the bismuth indium tantalum oxide BiInTa$_{2}$O$_{8}$ (P2/c) was studied in r2SCAN, where its magnetic moment per atom equals 0.00 Bohr magnetons per atom.

Within r²SCAN, against HSE06's band edges, an O monovacancy in thallium vanadium oxide Tl$_{4}$V$_{2}$O$_{7}$ (P-3m1) is found to have an O vacancy donor level below the CBM of 1.06 eV, a deepest defect level measured from the nearest band edge of 1.06 eV and an acceptor ionisation energy (E$_{A}$ − E$_{V}$) of 2.63 eV.

Within r2SCAN, the lithium nickel germanide LiNi$_{4}$Ge$_{2}$ (P4$_{2}$/mnm) is found to have a current spin polarization P (majority minus minority) of 0.00 %, a min. plasma freq. over all directions of 3.37 eV, an ω$_{p}$ (maximum over directions) of 5.50 eV, a bulk resistivity times mean free path, ρ$_{0λ}$ of 12.8 10⁻¹⁶ Ω m², a best-axis ρλ product of 7.6 10⁻¹⁶ Ω m² and a ρ$_{0λ}$ along the worst transport axis of 19.4 10⁻¹⁶ Ω m².

Within r²SCAN+U+rVV10, MnGe$_{2}$Se$_{4}$ (C2/m) is found to have a site magnetic moment (max.) of 4.50 μB, a net magnetization of 0.00 T and an energy change from FM to the most stable non-FM ordering of -3 meV per magnetic atom.

Interstitial Br in lead titanium oxide Pb$_{2}$Ti$_{3}$O$_{8}$ (C2/m) was studied in the study of a defect (r²SCAN+rVV10, against HSE06's band edges), where its E$_{f}$(defect) at E$_{F}$ = (E$_{V}$ + E$_{C}$)/2 for the most favorable chemical potentials equals 2.87 eV and its interstitial formation energy at mid-gap (elemental reference) equals 1.79 eV.

Within r²SCAN+U, a neutral vanadium monovacancy in magnesium vanadium oxide Mg$_{2}$VO$_{4}$ (I4$_{1}$/amd) is found to have a M$_{tot}$(with vacancy) − M$_{tot}$(pristine) of -5 μB.

the manganese palladium indium antimonide Mn$_{5}$Pd$_{10}$In$_{4}$Sb (R-3m) was studied in r2SCAN, where its compression modulus equals 136 GPa.

In7GaP8 (F-43m) was studied in r²SCAN+rVV10, where its volume per atom equals 24.8 Å3/atom.

ordered ZnTe$_{0.5}$S$_{0.5}$ (I-42d) was studied in r²SCAN+rVV10, where its volume per atom equals 23.4 Å3/atom.

Within r2SCAN, the niobium manganese phosphide NbMnP (Pnma) is found to have a site magnetic moment (max.) of 2.48 μB, a net magnetization of 0.00 T, an unsigned degree of spin polarisation at E$_{F}$ of 0.00 % and an energy change from FM to the most stable non-FM ordering of -95 meV per magnetic atom. Experiment gives NbMnP (Pnma) an ordered moment of 1.2 μB (for Mn).

Hg$_{3}$TeS$_{2}$ (Cc) was studied in r2SCAN, where its shear modulus equals 14 GPa and its Young's modulus (Y) equals 38 GPa.

Sr3GaP3 (Cmce) was studied in r²SCAN+rVV10, where its mass per unit volume equals 3.82 g/cm^3, its decomposition energy (negative if stable) equals -47 meV atom⁻¹ and its E$_{coh}$ equals 3.98 eV/atom.

Within r2SCAN, the Ni-Zn compound NiZn$_{3}$ (I4/mmm) is found to have a formation energy per atom of -0.17 eV/atom.

Within HSE06+D3, scheelite-type BaWO$_{4}$ (I4$_{1}$/a) is found to have a volume per atom of 16.4 Å3/atom.

the cerium zinc germanide CeZnGe (P6$_{3}$/mmc) was studied in r2SCAN, where its calculated energy band gap equals 0.00 eV.

the La-Mg-Ga compound LaMgGa$_{3}$ (I-4m2) was studied in r2SCAN, where its compression modulus equals 67 GPa.

the magnesium germanide MgGe$_{64}$ (P-43m) was studied in r²SCAN+rVV10, where its formation energy per atom equals 0.04 eV/atom.

Within r²SCAN+rVV10, Na2HgSe2 (I4/mmm) is found to have a volume per atom of 28.7 Å3/atom.

Within r²SCAN+rVV10, MgSb$_{2}$Te$_{4}$(0001) (R-3m) is found to have a surface energy of 0.16 J m⁻².

Within r²SCAN-L, one-dimensional long-period superstructure PdCu3 (P4/mmm) is found to have a mass per unit volume of 9.75 g/cm^3 and a D(E$_{F}$) of 0.27 per eV per atom.

Within HSE06, the calcium lanthanum tantalum oxide Ca$_{2}$LaTaO$_{6}$ (Pc) is found to have a calculated min. direct gap of 5.96 eV, a mass per unit volume of 6.04 g/cm^3 and a decomposition energy (negative if stable) of -10 meV atom⁻¹.

Ba3Cu4Sb4 (C2/m) was studied in r2SCAN, where its shear modulus equals 30 GPa and its Young's modulus (Y) equals 76 GPa.

Cd$_{2}$Si$_{2}$As$_{3}$P(11-1) (C2) was studied in r²SCAN+rVV10, where its surface energy equals 0.81 J m⁻².

Within r2SCAN, ordered Ge$_{0.4375}$Si$_{0.5625}$ (P1) is found to have a formation energy per atom of 0.01 eV/atom.

Bi$_{6}$O$_{8}$S (R-3) was studied in HSEsol, where its calculated energy band gap equals 2.86 eV.

Co replacing Ga in gallium niobium oxide GaNbO$_{4}$ (C2/m) was studied in r²SCAN, against HSE06's band edges, where its defect donor level below the conduction band edge equals 3.47 eV, its acceptor ionisation energy (E$_{A}$ − E$_{V}$) equals 3.13 eV and its deepest defect level measured from the nearest band edge equals 1.99 eV.

ordered TbTe$_{0.5}$S$_{0.5}$ (P6$_{3}$/mmc) was studied in r2SCAN, where its formation energy per atom equals -1.98 eV/atom.

Within r²SCAN+U, BaCrP$_{2}$O$_{7}$ (P-1) is found to have a mass per unit volume of 4.15 g/cm^3 and a decomposition energy (negative if stable) of 1 meV atom⁻¹.

Within HSE06, wolframite-type ScNbO4 (P2/c) is found to have a volume per atom of 11.6 Å3/atom.

The (10-11) face of lithium calcium oxide Li$_{2}$CaO$_{2}$ (P-3m1) was studied in G0W0 from r²SCAN, with the vacuum from r²SCAN (remark: about 0.3 eV less on a face of like energy), where its G₀W₀ ionisation potential (IP) equals 5.87 eV and its electron affinity χ at the G_0W_0 level equals -1.85 eV.

scheelite-type EuMoO$_{4}$ was studied in r2SCAN, where its shear modulus equals 39 GPa and its Young's modulus (Y) equals 101 GPa.

cubic SrTiO$_{3}$(110) was studied in r²SCAN+rVV10 (remark: may be polar), where its surface energy equals 3.93 J m⁻².